Task: estimate the DFT-PBEsol result for half-Heusler NbCoSb (F-43m).
Answer: cell volume per atom 17.1 Å^3/atom

Task: estimate the DFT-r2SCAN result for EuMgF4 (Cmc21).
Answer: cell volume per atom 13.3 Å^3/atom

Task: estimate the r²SCAN+rVV10 result for ThZnPN (P4/nmm).
Answer: cell volume per atom 17.8 Å^3/atom

Q: What does r²SCAN+rVV10 give for δ-YH2 (Fm-3m)?
A: The cell volume per atom is 11.6 Å^3/atom.
As measured, YH2 (Fm-3m) has a volume of 12.02 Å³/atom (diffraction).

Task: estimate the r²SCAN+rVV10 result for SbAsSe3 (P21/c).
Answer: cell volume per atom 27.6 Å^3/atom

Task: estimate the r²SCAN+rVV10 result for BaZnBiSb (I4/mmm).
Answer: cell volume per atom 30.7 Å^3/atom

Task: estimate the r²SCAN+rVV10 result for KRhAsF (P4/mmm).
Answer: cell volume per atom 20.8 Å^3/atom

Task: estimate the r²SCAN+rVV10 result for LiCuBr2 (I41/amd).
Answer: cell volume per atom 19.4 Å^3/atom